compound  symmetry  system  measured  theory  remark  result
Rb2S3  Cmc2_1, no. 36  -0.5% (100) biaxial strain  Rb2S3 (Cmc21): a = 7.513, b = 10.375, c = 7.769 Å (diffraction, on the paper's own axes); unstrained Rb2S3 (Cmc21): density = 2.68 g/cm³  DFT (PBE)  -  unit-cell edge length a 7.591 Å; unit-cell edge length b 10.64 Å; unit-cell parameter c 7.900 Å; D_calc 2.780 g/cm³; mean nearest-neighbor separation 2.589 Å; shortest Rb–neighbor distance in the first coordination shell 3.271 Å
Sr2SbF  P4/mmm, no. 123  -  -  DFT (PBEsol)  -  D_calc 4.596 g/cm³; mean nearest-neighbor separation 2.760 Å; unit-cell edge length a 5.118 Å; unit-cell parameter c 4.358 Å; ⟨d⟩ from the Sr site to its 2 NNs 2.559 Å
Hf2ZrRuN4  Pmmm, no. 47  -0.8% (001) biaxial strain  -  DFT (PBE)  -  cell volume per atom 11.3 Å³/atom
La5YO9  R3, no. 146  +1.2% (0001) biaxial strain  -  DFT (PBE)  -  strain energy 2.990 meV/atom; average in-plane stress (tensile positive) 2.611 GPa
GeHf5N8  Pm  -  -  DFT (PBE)  doubtful  average electron effective mass 0.45 m₀
calcite (CaCO3)  -  -  -  HSE06@PBE  -  calculated minimum direct band gap 7.450 eV
In2GaAlO6  Cm, no. 8  -2.4% (100) biaxial strain  -  SevenNet-l3i5 (machine-learned potential)  -  cell volume per atom 12.1 Å³/atom
VNbO4  Cmmm, no. 65  +2.4% (001) biaxial strain  -  MACE-MPA-0 (machine-learned potential)  -  strain energy 10.19 meV/atom; average in-plane stress (tensile positive) 5.794 GPa